* AgCNi₃ [Pm3̄m], with the lattice vectors of MgCNi₃: GGA-PBEsol computed bandgap energy 0.0 eV
* cubic NbC, under 1.5 GPa: GGA-PBEsol lattice parameter a 4.443 Å, ρ 7.945 g/cm3, mean distance to the closest neighbouring atom 2.222 Å, minimum first-shell distance around C 2.222 Å, longest C bond length in the first coordination shell 2.222 Å, volume strain εV -0.463 % [experimental value: NbC (cubic, Fm-3m) at ambient pressure: density = 7.82 g/cm³ (298 K); NbC (γ, fcc (rock-salt), Fm-3m) at ambient pressure: a = 4.461 Å]
* LiI [Fm3̄m], (001) plane strained biaxially by +0.75%: GW (G0W0 from PBE) computed lowest direct band-gap energy E_dir 6.042 eV [experimental value: unstrained LiI (NaCl structure, Fm-3m): band gap = 6.1 eV]
* Ti₂RuCu [P4mm]: GGA-PBE (remark: doubtful: it includes the strain energy of another functional's geometry) heat of formation -0.2 eV per atom
* TaMo2 [P-3m1]: r²SCAN Debye temperature ΘD from the average sound velocity 370.5 K
* ordered In₀.₂₅Ga₀.₅Al₀.₂₅As [I4̄2m]: GGA-PBEsol volume 24 Å^3/atom
* D022 TiAl₃: GGA-PBE average DOS within approximately ±0.2 eV of the Fermi level 0.446 states/eV per atom, average band velocity magnitude at EF 4.600 10⁵ m/s
* YTiSn [P4/nmm]: PET-OMat-S (machine-learned potential) elastic modulus C44 35.80 GPa, Hill-averaged Poisson ratio 0.294
* B2 YZn, (001) plane strained biaxially by -2%: GGA-PBE average DOS within approximately ±0.2 eV of the Fermi level 1.121 states/eV per atom, average band velocity magnitude at EF 2.856 10⁵ m/s, energy relative to the unstrained structure 5.293 meV per atom, average in-plane stress (tensile positive) -1.907 GPa
* calcite-type ZnCO₃: GLLB-SC computed bandgap energy 6.5 eV
* zinc-blende CdTe: GGA-PBE volume 36 Å^3/atom [experimental value: volume = 34.01 Å³/atom (diffraction)]
* fluorite-type SrCl₂, -1.5% axial strain in the [111] direction: PET-OMat-S (machine-learned potential) volume 29 Å^3/atom [experimental value: unstrained SrCl2 (Fm-3m): volume = 28.30 Å³/atom (diffraction)]
* ordered Si₀.₅Ge₀.₂₅Sn₀.₂₅ [Pmm2], (001) plane strained biaxially by +0.75%: PBE0 (remark: doubtful: the step to a band edge, which was taken from another method's bands, may not hold here) computed lowest direct band-gap energy E_dir 1.551 eV
* δ-Al3Ni2 [P-3m1], +3% uniaxial strain along [0001]: GGA-PBEsol average DOS within approximately ±0.2 eV of the Fermi level 0.265 states/eV per atom, Drude ħω_p (rms average over x, y and z) 5.309 eV, ħω_p,ab 5.720 eV, unscreened plasma frequency along c 4.373 eV, ρ0λ averaged over transport directions 13.77 10⁻¹⁶ Ω m², basal-plane resistivity scaling figure of merit (ρ0λ) 11.96 10⁻¹⁶ Ω m²
* zinc-blende BeS, +0.5% axial strain in the [110] direction: HSE06@PBE computed lowest direct band-gap energy E_dir 6.815 eV
* 3R-AgInO₂: PBEsol on HSE06 bands+SOC electron mobility averaged over all directions at 300 K 335.8 cm²/(V s), 300 K electron mobility parallel to the basal plane 296.6 cm²/(V s), electron mobility (∥ c, 300 K) 414.2 cm²/(V s), electron mobility (strain-plane average, 300 K) 296.6 cm²/(V s), electron drift mobility at 300 K, perpendicular to the strain plane 414.2 cm²/(V s), one-third of the trace of the hole mobility tensor at 300 K 17.26 cm²/(V s) [experimental value: AgInO2 (delafossite, R-3m): electron mobility = 1.4 cm²/(V s) (film, 3.3e+20 carriers per cm³, 298 K, Hall mobility, Sn-doped, degenerate n-type), electron mobility = 1.4 cm²/(V s) (film, 3.3e+20 carriers per cm³, 298 K, Hall mobility, n-type, Sn doped)]